stannite Ag2ZnSnTe4, -1.5% uniaxial strain along [001] by PBEsol -> V/N 30.9 Å³/atom
ordered In0.5Sc0.5N [R3m] by PBEsol -> D_calc 5.283 g cm⁻³, mean nearest-neighbour distance 2.101 Å
Ru3HgC [Pm-3m], -3% uniaxial strain along [110] by PBE -> V/N 13.7 Å³/atom
HfGeSi2O8 [Pmmm] by r2SCAN -> conduction-band effective mass 0.50 m0
GeSi2P4 [P21/m] by PBE -> calculated bandgap energy 0.00 eV
TaNb2AsO10 [Pm], -1% uniaxial strain along [010] by r2SCAN -> longest As–X distance (X = first-shell neighbor) 1.934 Å, strain averaged over the two transverse directions 0.283 %
bcc hafnium metal by PBE -> V/N 22.3 Å³/atom; vs measured: Hf (P63/mmc): volume = 22.38 Å³/atom (diffraction)
InSbSe3 [R3m] by r2SCAN+D3(BJ) -> m_h* (harmonic average over directions) 0.515 m0
In5GaSbPAs4 [Pm] by SCAN (remark: doubtful: it includes the strain energy of another functional's geometry) -> enthalpy of formation -0.26 eV per atom
Ba3ZrTi2O9 [P4/mmm] by r2SCAN -> V/N 13.5 Å³/atom
Pb2ZrSiO6 [Amm2] by PBEsol -> m_h* (harmonic average over directions) 0.427 m0
Ba2MgF6 [P-3m1] by PBE -> length of lattice vector a 4.282 Å, unit-cell parameter c 9.773 Å, D_calc 4.419 g cm⁻³, mean nearest-neighbour distance 2.369 Å
PbSiC2 [P3m1], -1% biaxial strain in the (0001) plane by PET-OMat-S (machine-learned potential) -> total energy per atom referenced to zero strain 2.967 meV per atom, mean in-plane stress σ_∥ (positive = tensile) -3.277 GPa
scandium orthotantalate [P-4m2] by r2SCAN -> length of lattice vector a 3.497 Å, unit-cell parameter c 5.189 Å, D_calc 7.587 g cm⁻³, mean nearest-neighbour distance 2.017 Å, smallest separation between any tantalum atom and another atom 1.978 Å
alpha-quartz silicon(IV) oxide [P3221] by PBE -> energy relative to the C2221 phase 7.20 meV per atom
AlGa5P6 [Cm], -1% biaxial strain in the (100) plane by GFN1-xTB (tight binding) -> V/N 22.0 Å³/atom
GaAl3P2Sb2 [P-4m2] by r2SCAN+D3(BJ) -> conduction-band effective mass 0.40 m0
cubic rubidium trifluorocadmate by PET-MAD-S 1.6 (machine-learned potential) -> lowest optical phonon frequency at Γ (imaginary shown as negative) 66.68 cm^-1
Fe7Ni [Cmmm] by PBE -> magnetization M 2.19 μ_B/atom
Li2SbNbO6 [R-3] by WC -> calculated bandgap energy 2.85 eV
HfNbCr2Mo4 [P4/mmm], +2% uniaxial strain along [001], other dimensions held by r2SCAN -> total energy per atom referenced to zero strain 6.494 meV per atom, applied uniaxial stress (σ > 0 for tension) 6.997 GPa
HfGeTi2O8 [Pmm2], +0.75% shear strain between [010] and [001] by LDA -> conduction-band effective mass 0.57 m0
Tl2Ba2CuO6 [I4/mmm], -1.5% uniaxial strain along [001] by PBEsol -> calculated bandgap energy 0.00 eV
Pd3Ni3GeSi2 [P-6] by PBE -> enthalpy of formation -0.57 eV per atom